Computed values

compound, space group, case, theory, remark, result, experiment
YPdP, P-6m2, -, LAK, -, density of states within about 0.2 eV of the Fermi level 0.332 states/eV per atom; mean Fermi velocity 4.476 10⁵ m/s, -
C17H13F3O5S, P-1, at 2 GPa, PBEsol+D3(BJ), -, hole mass (harmonic mean over directions) 1.731 m_e, -
Pt7Co, I4/mmm, on the lattice of Rh7Co, PBEsol+DMFT, -, largest lasting moment of a d shell in the paramagnet 1.628 μB; largest instantaneous moment of a d shell 1.882 μB; mass enhancement of the quasiparticles 2.354, -
Au2GaAsSe4, I-4, -, LAK, -, median energy of the optical transitions 2.518 eV, -
ordered Zr0.25Hf0.75Si0.75Ge0.25, No. 6, -, revTPSS, doubtful: it includes the strain energy of another functional's geometry, formation energy -0.93 eV per atom, -
fluorite neptunia, -, -, GGA-PBEsol, -, volume 12.6 Å³ per atom, volume 13.37 Å³/atom (diffraction)
LaYIr2Zn, Pmmn, at 4.5 GPa, r²SCAN, -, lattice constant a 5.836 Å; lattice constant b 8.346 Å; lattice constant c 8.324 Å; density 11.10 g/cm³; mean distance to the nearest neighbour 2.702 Å; shortest distance from Ir to its first shell of neighbours 2.528 Å, -
Cs2AuIrCl6, Fm-3m, -, SCAN, doubtful: it includes the strain energy of another functional's geometry, formation energy -1.22 eV per atom, -